Calculated properties

dhcp Al [P63/mmc]; PET-OMat-S (machine-learned potential) (remark: without LO-TO splitting); top optical phonon: 302 cm⁻¹
Ga3PAs2 [#44]; GFN1-xTB (tight binding) (remark: without LO-TO splitting); top optical phonon: 308 cm⁻¹
PbGeO2 [#129]; vdW-DF-cx (remark: without LO-TO splitting); top optical phonon: 500 cm⁻¹
ScTa [P4/mmm]; AM05 (remark: without LO-TO splitting); top optical phonon: 140 cm⁻¹
Fe5Pt3Ni2 [#123]; EAM (force field) (remark: without LO-TO splitting); top optical phonon: 302 cm⁻¹
FeTeSe [#31], ε_[010] = -1.5%, uniaxial; PET-OMat-S (machine-learned potential) (remark: without LO-TO splitting); top optical phonon: 278 cm⁻¹
IrCo3GeSi3 [R3], at 6 GPa; DFT (PBEsol) (remark: without LO-TO splitting); top optical phonon: 427 cm⁻¹
WMo5Cr2N8 [#8]; MACE-MPA-0 (machine-learned potential) (remark: doubtful; without LO-TO splitting); top optical phonon: 662 cm⁻¹
LaAuAl3 [#107], at 1.5 gigapascals; MACE-MPA-0 (machine-learned potential) (remark: without LO-TO splitting); top optical phonon: 340 cm⁻¹
OsRuAl4 [#12], sheared by +3.6% between the [010] and [100] axes; PET-MAD-S 1.6 (machine-learned potential) (remark: without LO-TO splitting); top optical phonon: 461 cm⁻¹
GeBi2Se2Te2 [R-3m]; SevenNet-l3i5 (machine-learned potential) (remark: doubtful: it relaxed to a cell whose proportions differ from the given one's by over 8%; without LO-TO splitting); top optical phonon: 163 cm⁻¹
Cd3HgS3Se [#6]; Stillinger-Weber (force field) (remark: without LO-TO splitting); top optical phonon: 371 cm⁻¹
2H-MoTe2, ε_[11-20] = +1%, uniaxial; r²SCAN+rVV10 (remark: without LO-TO splitting); top optical phonon: 292 cm⁻¹ [experiment: unstrained MoTe2 (P63/mmc): highest zone-centre phonon = 290 cm⁻¹ (micro-Raman)]
Zn2HfSiO6 [R3]; SevenNet-0 (machine-learned potential) (remark: without LO-TO splitting); top optical phonon: 772 cm⁻¹
TiTaAl2 [#47]; DFT (PBE) (remark: without LO-TO splitting); top optical phonon: 312 cm⁻¹
LiCaHfNbO6 [#216]; MACE-MPA-0 (machine-learned potential) (remark: without LO-TO splitting); top optical phonon: 903 cm⁻¹
SiGe [#156], ε_[11-20] = +3.6%, uniaxial; PET-OMat-S (machine-learned potential) (remark: without LO-TO splitting); top optical phonon: 459 cm⁻¹ [experiment: Si0.5Ge0.5 (diamond-type random alloy, Fd-3m): highest zone-centre phonon = 490 cm⁻¹ (film, 300 K, Raman scattering)]
Sn2Ge3Si7 [#8]; PET-MAD-S 1.6 (machine-learned potential) (remark: without LO-TO splitting); top optical phonon: 480 cm⁻¹
Mg3HgSTe3 [#25]; DFT (PBEsol) (remark: without LO-TO splitting); top optical phonon: 338 cm⁻¹
ThP [Pm-3m]; r2SCAN meta-GGA (remark: without LO-TO splitting); top optical phonon: 186 cm⁻¹
CsAsI4 [#65]; PET-MAD-S 1.6 (machine-learned potential) (remark: without LO-TO splitting); top optical phonon: 184 cm⁻¹
HgTe [F-43m]; PET-MAD-S 1.6 (machine-learned potential) (remark: without LO-TO splitting); top optical phonon: 97 cm⁻¹ [experiment: HgTe (zinc blende, F-43m): highest zone-centre phonon = 116 cm⁻¹ (film, 1.5 K, resonant Raman scattering)]
TiO2 [#62], -4.5% equibiaxial strain in (001); DFT (PBEsol) (remark: without LO-TO splitting); top optical phonon: 1014 cm⁻¹ [experiment: unstrained TiO2 (P42/mnm): highest zone-centre phonon = 828 cm⁻¹ (300 K, polarised Raman)]
WMoS2Te2 [#187]; PBE+D3(BJ) (remark: without LO-TO splitting); top optical phonon: 432 cm⁻¹